Calculated properties

Zn3RuY3Ge2 (P-62m) by HSE06 hybrid DFT => volume 19.6 Å³ per atom
ZnPd2NiSc4 (R-3m) by r2SCAN+rVV10 => volume 17.3 Å³ per atom
Hf4NiPd7Sn4 (P-43m) by MACE-MPA-0 (machine-learned potential) => volume 17.7 Å³ per atom
Co3MnLa2As4 (P-4m2) by r2SCAN meta-GGA => volume 17.5 Å³ per atom
Os2BC (P-6m2) by GGA-PBEsol => volume 10.1 Å³ per atom
AgNiTi4 (P4/mmm), biaxial ε_∥ = -2%, (110) plane by r2SCAN+rVV10 => volume 15.4 Å³ per atom
Co2AgCu (Pmma) by GGA-PBEsol => volume 12.3 Å³ per atom
Sc2MoS (R-3m) by HSE06 hybrid DFT => volume 18.7 Å³ per atom
Al3Cu3Ag (R3m) by HSE06 hybrid DFT => volume 14.4 Å³ per atom
gupeiite (Fe3Si) by HSE06 hybrid DFT => volume 11.8 Å³ per atom [observed: volume = 11.24 Å³/atom (diffraction)]
Mg6O5Se (C2/m) by r2SCAN meta-GGA => volume 11.1 Å³ per atom
rhombohedral Sb (R-3m) by PET-OMat-S+D3(BJ) (machine-learned potential) => volume 30.2 Å³ per atom [observed: volume = 30.20 Å³/atom (diffraction)]
FePt (R-3m) by OFR2 => volume 13.7 Å³ per atom [observed: FePt (P4/mmm): volume = 13.80 Å³/atom (diffraction)]
Cr6AgSe8 (R-3) by r2SCAN meta-GGA => volume 18.3 Å³ per atom
AlGa7Te8 (P3m1) by HSE06+D3(BJ) => volume 28.8 Å³ per atom
AlCoF6 (R-3) by PET-OMat-S (machine-learned potential) => volume 11.9 Å³ per atom
CrTi5HfN7 (R3m) by r2SCAN meta-GGA => volume 9.7 Å³ per atom
Ir4MgZnTi2 (I4/mmm) by r2SCAN meta-GGA => volume 14.4 Å³ per atom
CoC4N2H4I2 (Cmmm) by rVV10 => volume 13.8 Å³ per atom
TaWIrCo5 (Amm2) by SG4 => volume 12.0 Å³ per atom
NbMn8Co3 (P3m1) by HSE12s (remark: doubtful: the cell isn't fully relaxed) => volume 16.9 Å³ per atom
Ni3Pt2Co2 (C2/m) by GGA-PBEsol => volume 11.9 Å³ per atom
Pd6ZrLa (P4/mmm), under uniaxial strain of -0.75% in the [100] direction by r2SCAN-L => volume 17.5 Å³ per atom
Pd2CuSn4 (R-3m) by GGA-PBEsol => volume 20.4 Å³ per atom